DFT results

Q: What does GGA-PBEsol give for CuAgPtNiAl<sub>4</sub> (Pmmm)?
A: The electronic density of states near the Fermi level (within about 0.2 eV) is 0.222 states/eV per atom, the Hill shear modulus is 55.76 GPa, the VRH Young's modulus is 149.5 GPa, the Voigt-Reuss-Hill Poisson ratio ν<sub>VRH</sub> is 0.340, the longitudinal sound velocity v<sub>l</sub> (polycrystalline) is 5.317 km s⁻¹ and the polycrystalline transverse sound velocity is 2.617 km s⁻¹.

Task: estimate the GGA-PBEsol result for La<sub>2</sub>Ir<sub>3</sub>CuGa<sub>4</sub> (P-4m2).
Answer: lowest q = 0 optical phonon frequency ν<sub>opt</sub> (minus sign if imaginary) 44.89 cm⁻¹

Task: estimate the MACE-MPA-0 (machine-learned potential) result for Rh<sub>3</sub>VAs<sub>4</sub> (Pm) (remark: without LO-TO splitting).
Answer: highest optical phonon frequency at Γ 253 cm⁻¹

Task: estimate the LDA result for CaAuAs (P-6m2).
Answer: lowest q = 0 optical phonon frequency ν<sub>opt</sub> (minus sign if imaginary) -34.60 cm⁻¹

Q: What does SevenNet-0 (machine-learned potential) give for UAl<sub>3</sub> (Pm-3m)?
A: The V/N is 19.3 Å3/atom.
Measurements on it find a volume of 19.23 Å³/atom (diffraction).

Task: estimate the r2SCAN+D3(BJ) result for C<sub>4</sub>H<sub>12</sub>P<sub>10</sub>S<sub>8</sub> (P-1) (at 2 GPa).
Answer: lowest q = 0 optical phonon frequency ν<sub>opt</sub> (minus sign if imaginary) 57.84 cm⁻¹

Q: What does rVV10 give for CH<sub>3</sub>N<sub>3</sub>O<sub>2</sub>Se (P-1) (remark: doubtful)?
A: The orientationally averaged effective hole mass (harmonic average) is 3.712 mₑ.

Task: estimate the MEAM (force field) result for L12 FePd<sub>3</sub> (-2.4% uniaxial strain along [110]).
Answer: V/N 14.1 Å3/atom

Q: What does r²SCAN give for CuAlF<sub>4</sub> (P-43m) (at 4 GPa)?
A: The V/N is 12.8 Å3/atom.

Task: estimate the HSE result for a 2D sheet of ordered GeSe<sub>0.5</sub>Te<sub>0.5</sub> (-0.75% biaxial strain in its plane).
Answer: theoretical band-gap energy 1.22 eV

Q: What does GGA-PBEsol give for Cs<sub>3</sub>K<sub>2</sub>AuAs<sub>2</sub> (R-3m)?
A: The electron band mass is 0.21 mₑ.

Task: estimate the EAM (force field) result for Ti<sub>5</sub>Co<sub>6</sub>Ni (Immm) (remark: doubtful: it relaxed to a cell whose proportions differ from the given one's by over 8%).
Answer: V/N 13.7 Å3/atom

Q: What does r²SCAN give for Mo<sub>3</sub>Mg (Pm-3n)?
A: The compression modulus is 199 GPa.

Q: What does r²SCAN give for Ba<sub>2</sub>VO<sub>3</sub>H (Immm)?
A: The theoretical band-gap energy is 1.09 eV.

Task: estimate the r2SCAN+rVV10 result for Ti<sub>7</sub>Ni<sub>6</sub> (R-3m) (+1.5% biaxial strain in the (0001) plane, other dimensions held).
Answer: electronic density of states near the Fermi level (within about 0.4 eV) 1.190 states/eV per atom, energy relative to the unstrained structure 7.596 meV atom⁻¹ and average in-plane stress (tensile positive) 5.593 GPa

Q: What does GAM give for La<sub>2</sub>NiGaO<sub>6</sub> (C2/m) (spins alternating (110) planes)?
A: The highest spin magnetic moment among all atomic sites is 0.729 μB.